Calculated properties

Task: estimate the MS-PBEl result for In2AgSb (space group No. 38).
Answer: density of states within about 0.2 eV of the Fermi level 0.364 states/eV per atom and mean Fermi velocity 7.207 10⁵ m/s

Task: estimate the DFT (PBEsol) result for Li8Cu (space group No. 139) (-1% isotropic strain within the (100) plane).
Answer: density of states within about 0.2 eV of the Fermi level 0.460 states/eV per atom, energy relative to the unstrained cell 0.591 meV/atom and mean in-plane stress, positive in tension -0.327 GPa

Task: estimate the DFT (r2SCAN) result for MnCoLiAu6 (space group No. 8).
Answer: density of states within about 0.2 eV of the Fermi level 0.329 states/eV per atom, spin polarisation near the Fermi level -21.78 % and largest spin moment on one atom 4.351 μB

Task: estimate the DFT (LDA) result for MnPd2Al4 (space group No. 166).
Answer: density of states within about 0.2 eV of the Fermi level 0.643 states/eV per atom, spin polarisation near the Fermi level -67.11 %, largest spin moment on one atom 1.770 μB, magnetocrystalline anisotropy (positive for an easy axis) -0.014 meV/atom, magnetocrystalline anisotropy per volume (positive for an easy axis) -0.155 MJ/m³ and orbital moment of the most magnetic element 0.050 μB

Task: estimate the DFT (r2SCAN) result for Cd3SSeTe (space group No. 44).
Answer: density of states within about 0.2 eV of the Fermi level 0.110 states/eV per atom

Task: estimate the DFT (PBEsol) result for NdAlSi2 (space group No. 164).
Answer: density of states within about 0.2 eV of the Fermi level 1.605 states/eV per atom, spin polarisation near the Fermi level 80.77 % and largest spin moment on one atom 3.199 μB

Q: What does SCAN give for W3Mo4 (space group No. 42)?
A: The density of states within about 0.2 eV of the Fermi level is 0.529 states/eV per atom.

Task: estimate the r2SCAN+D3(BJ) result for ZrTiTe4 (space group No. 10) (uniaxial strain ∥ [001]: -1%) (remark: doubtful).
Answer: density of states within about 0.2 eV of the Fermi level 0.300 states/eV per atom

Q: What does DFT (r2SCAN) give for Pd4Ag (space group No. 166) (+2% uniaxial deformation along [11-20], cell otherwise fixed) (remark: doubtful: the average over energy may be far from the value at the Fermi level itself, and can even change the other way)?
A: The density of states within about 0.2 eV of the Fermi level is 1.611 states/eV per atom.

Task: estimate the hybrid DFT (HSE06) result for CoCu3Sn4 (space group No. 164).
Answer: density of states within about 0.2 eV of the Fermi level 0.296 states/eV per atom

Q: What does DFT (r2SCAN) give for Ta7Mo (space group I4/mmm)?
A: The density of states within about 0.2 eV of the Fermi level is 1.152 states/eV per atom.

Q: What does DFT (PBEsol) give for Ba2Mo2CO5 (space group No. 123)?
A: The density of states within about 0.2 eV of the Fermi level is 0.283 states/eV per atom, the shear modulus (Hill average) is 111.6 GPa, the Young's modulus (Hill average) is 279.7 GPa, the elastic constant C11 is 366.9 GPa, the elastic constant C12 is 114.9 GPa and the elastic constant C13 is 103.7 GPa.

Q: What does DFT (PBEsol) give for Mg4ZrAg5 (space group No. 123) (+1% isotropic strain within the (110) plane)?
A: The density of states within about 0.2 eV of the Fermi level is 0.472 states/eV per atom, the energy relative to the unstrained cell is 1.576 meV/atom and the mean in-plane stress, positive in tension is 1.386 GPa.

Task: estimate the DFT (LDA) result for TaNbW6 (space group No. 65) (remark: doubtful).
Answer: density of states within about 0.2 eV of the Fermi level 0.349 states/eV per atom

Q: What does BEEF-vdW give for Co5Ni4 (space group No. 139)?
A: The density of states within about 0.2 eV of the Fermi level is 1.002 states/eV per atom, the spin polarisation near the Fermi level is -71.44 % and the largest spin moment on one atom is 1.660 μB.

Q: What does DFT (r2SCAN) give for V6CrRu (space group P4/mmm)?
A: The density of states within about 0.2 eV of the Fermi level is 1.034 states/eV per atom.

Q: What does MS-B86bl give for Cu2In (space group No. 12)?
A: The density of states within about 0.2 eV of the Fermi level is 0.241 states/eV per atom.

Q: What does LAK give for TaW3 (space group Immm) (-1.5% biaxial strain in the (100) plane)?
A: The density of states within about 0.2 eV of the Fermi level is 0.330 states/eV per atom and the mean Fermi velocity is 8.040 10⁵ m/s.

Q: What does DFT (PBEsol) give for InGeP (space group No. 186)?
A: The density of states within about 0.2 eV of the Fermi level is 0.430 states/eV per atom.

Task: estimate the GAM result for Fe5CoNi (space group No. 8).
Answer: density of states within about 0.2 eV of the Fermi level 0.804 states/eV per atom, spin polarisation near the Fermi level -64.46 % and largest spin moment on one atom 2.906 μB

Task: estimate the DFT (LDA) result for PdGaSn (space group No. 160).
Answer: density of states within about 0.2 eV of the Fermi level 0.406 states/eV per atom and mean Fermi velocity 7.475 10⁵ m/s

Q: What does TM give for HgMoIr2 (space group P4/mmm)?
A: The density of states within about 0.2 eV of the Fermi level is 0.540 states/eV per atom and the mean Fermi velocity is 6.194 10⁵ m/s.

Task: estimate the DFT (PBEsol) result for Zr2NiSbP (space group No. 194).
Answer: density of states within about 0.2 eV of the Fermi level 0.597 states/eV per atom

Q: What does DFT (r2SCAN) give for Ta5WFe4 (space group P4/mmm) (at 3 GPa)?
A: The density of states within about 0.2 eV of the Fermi level is 0.670 states/eV per atom, the spin polarisation near the Fermi level is 30.49 % and the largest spin moment on one atom is 1.647 μB.

Q: What does WC give for LaPtSn2 (space group No. 11)?
A: The density of states within about 0.2 eV of the Fermi level is 0.370 states/eV per atom.

Task: estimate the HISS result for Ti2Ni4ZnAl (space group No. 164) (uniaxial strain ∥ [1-100]: -3.6%).
Answer: density of states within about 0.2 eV of the Fermi level 0.540 states/eV per atom, energy relative to the unstrained cell 8.515 meV/atom and uniaxial stress, positive in tension -6.413 GPa

Task: estimate the v2-sregTM result for MnGa4 (space group Im-3m) (remark: not the ground state).
Answer: density of states within about 0.2 eV of the Fermi level 0.309 states/eV per atom, spin polarisation near the Fermi level 56.84 % and largest spin moment on one atom 0.901 μB
Experimentally, it has an ordered moment of 0.8 μB (cubic PtHg4 type, for Mn, 1.5 K, neutron powder diffraction).

Task: estimate the r2SCAN+D3(BJ)-ATM result for Pd5Cu3 (space group I4mm) (on the lattice of Ag5Cu3).
Answer: density of states within about 0.2 eV of the Fermi level 0.980 states/eV per atom

Q: What does DFT (LDA) give for Zr2SiC (space group No. 194) (in the unit cell of Zr2GaC)?
A: The density of states within about 0.2 eV of the Fermi level is 0.364 states/eV per atom.

Task: estimate the r2SCAN-L result for L12 PtCu3 (uniaxial strain ∥ [110]: +3%).
Answer: density of states within about 0.2 eV of the Fermi level 0.410 states/eV per atom

Task: estimate the DFT (r2SCAN) result for D019 WIr3 (space group P63/mmc) (+6.75% shear strain between [11-20] and [1-100]).
Answer: density of states within about 0.2 eV of the Fermi level 0.545 states/eV per atom, energy relative to the unstrained cell 47.04 meV/atom and shear stress 15.11 GPa

Task: estimate the SOGGA result for Ti2Cu3 (space group No. 129) (sheared by +2.25% between the [100] and [001] axes).
Answer: density of states within about 0.2 eV of the Fermi level 0.485 states/eV per atom, spin polarisation near the Fermi level -5.52 % and largest spin moment on one atom 0.242 μB